Computed values

Compound; Symmetry; Case; Method; Remark; Computed band gap [eV]; expt.
Ti₃Mo₂Pt; P4/mmm; -; optPBE-vdW; -; 0.00; -
Ba₂CuO₃; Immm; -1.5% biaxial strain in the (001) plane; OFR2; -; 0.00; -
BaSe3; Pc; -; r2SCANh+SOC; doubtful: it relaxed to a cell whose proportions differ from the given one's by over 8%; 1.48; BaSe3 (P-421m): band gap = 1.6 eV (powder, optical absorption edge)
Pt₄ZrS₅Se₅; P3m1; -; HSE06+D3(BJ); -; 0.38; -
GaAl₄AsSb₄; R3m; +3% biaxial strain in the (0001) plane; HISS; -; 0.44; -
Li₂SnSe₃; Imm2; -; B3LYP; -; 2.13; -
Rb₂VF₄; I4/mmm; -1% biaxial strain in the (001) plane; LDA; -; 0.52; -
NaS; R3m; -; evGW0@r2SCAN; -; 3.60; -